DFT results

According to r²SCAN+U, TiTl3F6 (Immm) (remark: has imaginary modes; without LO-TO splitting) has a highest phonon wavenumber at q = 0 (without LO–TO splitting) of 516 cm^-1. At the r2SCAN level, WRb2O2F4 (C2/m) (remark: has imaginary modes; without LO-TO splitting) shows a highest phonon wavenumber at q = 0 (without LO–TO splitting) of 872 cm^-1. According to r2SCAN, α-lead orthovanadate (remark: without LO-TO splitting) has a highest phonon wavenumber at q = 0 (without LO–TO splitting) of 850 cm^-1. At the r2SCAN level, CuHfF6 (Fm-3m) (remark: has imaginary modes; without LO-TO splitting) shows a highest phonon wavenumber at q = 0 (without LO–TO splitting) of 680 cm^-1. At the r2SCAN level, BiK3O4 (P-1) (remark: without LO-TO splitting) shows a highest phonon wavenumber at q = 0 (without LO–TO splitting) of 622 cm^-1. At the r2SCAN level, Pt2LaSi2 (P4/nmm) (remark: has imaginary modes; without LO-TO splitting) shows a highest phonon wavenumber at q = 0 (without LO–TO splitting) of 342 cm^-1. According to r²SCAN+rVV10, CaIn2Te4 (Cccm) (remark: without LO-TO splitting) has a highest phonon wavenumber at q = 0 (without LO–TO splitting) of 200 cm^-1. At the r²SCAN+rVV10 level, Er5Sb3 (P63/mcm) (remark: without LO-TO splitting) shows a highest phonon wavenumber at q = 0 (without LO–TO splitting) of 178 cm^-1. At the r2SCAN level, tetragonal perovskite SnTiO3 (remark: without LO-TO splitting) shows a highest phonon wavenumber at q = 0 (without LO–TO splitting) of 808 cm^-1. When SnTiO3 (R-3) is measured, the highest zone-centre phonon is 706 cm⁻¹ (powder, 300 K, Raman). According to r2SCAN, cesium yttrium pyrophosphate (P21/c) (remark: without LO-TO splitting) has a highest phonon wavenumber at q = 0 (without LO–TO splitting) of 1213 cm^-1. According to r²SCAN+rVV10, Bi4GeS7 (Cm) (remark: has imaginary modes; without LO-TO splitting) has a highest phonon wavenumber at q = 0 (without LO–TO splitting) of 293 cm^-1. At the r2SCAN level, Zn3Ti3N (Fd-3m) (remark: without LO-TO splitting) shows a highest phonon wavenumber at q = 0 (without LO–TO splitting) of 546 cm^-1. According to r2SCAN, ZnAg4F7 (C2/m) (remark: has imaginary modes; without LO-TO splitting) has a highest phonon wavenumber at q = 0 (without LO–TO splitting) of 614 cm^-1. According to r2SCAN, Th2S5 (Pbcn) (remark: without LO-TO splitting) has a highest phonon wavenumber at q = 0 (without LO–TO splitting) of 403 cm^-1. At the r2SCAN level, calcium selenite (Pnma) (remark: without LO-TO splitting) shows a highest phonon wavenumber at q = 0 (without LO–TO splitting) of 800 cm^-1. According to r²SCAN+rVV10, magnesium selenide (R-3m) (remark: has imaginary modes; without LO-TO splitting) has a highest phonon wavenumber at q = 0 (without LO–TO splitting) of 302 cm^-1. According to r²SCAN+rVV10, K2TcCl6 (Fm-3m) (remark: has imaginary modes; without LO-TO splitting) has a highest phonon wavenumber at q = 0 (without LO–TO splitting) of 346 cm^-1. At the r²SCAN+rVV10 level, BaYCuTeS2 (Cmcm) (remark: has imaginary modes; without LO-TO splitting) shows a highest phonon wavenumber at q = 0 (without LO–TO splitting) of 277 cm^-1. According to r2SCAN, Y2Ag3BiS6 (C2/m) (remark: without LO-TO splitting) has a highest phonon wavenumber at q = 0 (without LO–TO splitting) of 276 cm^-1. At the r²SCAN+rVV10 level, TiBa2S4 (Pnma) (remark: without LO-TO splitting) shows a highest phonon wavenumber at q = 0 (without LO–TO splitting) of 494 cm^-1. At the r²SCAN+rVV10 level, GeP2Se6 (R3) (remark: without LO-TO splitting) shows a highest phonon wavenumber at q = 0 (without LO–TO splitting) of 471 cm^-1. At the r²SCAN+rVV10 level, ZnBa2AsN (P21/m) (remark: without LO-TO splitting) shows a highest phonon wavenumber at q = 0 (without LO–TO splitting) of 553 cm^-1. According to r2SCAN, barium hexagallate (P63mc) (remark: without LO-TO splitting) has a highest phonon wavenumber at q = 0 (without LO–TO splitting) of 753 cm^-1. According to r²SCAN+rVV10, C12H8FeMoN2O4 (P21/m) (remark: without LO-TO splitting) has a highest phonon wavenumber at q = 0 (without LO–TO splitting) of 3188 cm^-1. At the r2SCAN level, GdPS (Pnma) (remark: without LO-TO splitting) shows a highest phonon wavenumber at q = 0 (without LO–TO splitting) of 427 cm^-1. At the r2SCAN level, barium zirconate (R-3c) (remark: without LO-TO splitting) shows a highest phonon wavenumber at q = 0 (without LO–TO splitting) of 799 cm^-1. Experiment gives BaZrO3 (cubic perovskite, Pm-3m) a highest zone-centre phonon of 520 cm⁻¹ (ceramic, IR spectroscopy). At the r2SCAN level, InNaGe2O6 (C2/c) (remark: without LO-TO splitting) shows a highest phonon wavenumber at q = 0 (without LO–TO splitting) of 888 cm^-1. At the r2SCAN level, vanadium(III) sulfide (P-1) (remark: without LO-TO splitting) shows a highest phonon wavenumber at q = 0 (without LO–TO splitting) of 375 cm^-1. According to r²SCAN+rVV10, Pt2SnSe6 (C2/m) (remark: without LO-TO splitting) has a highest phonon wavenumber at q = 0 (without LO–TO splitting) of 238 cm^-1. At the r2SCAN level, NaSr3Gd(PO4)3F (P-3) (remark: without LO-TO splitting) shows a highest phonon wavenumber at q = 0 (without LO–TO splitting) of 1131 cm^-1. According to r2SCAN, UMgB2O7 (Pbcm) (remark: without LO-TO splitting) has a highest phonon wavenumber at q = 0 (without LO–TO splitting) of 1518 cm^-1. At the r²SCAN+U level, CsFeO2 (Fd-3m) (remark: has imaginary modes; without LO-TO splitting) shows a highest phonon wavenumber at q = 0 (without LO–TO splitting) of 845 cm^-1.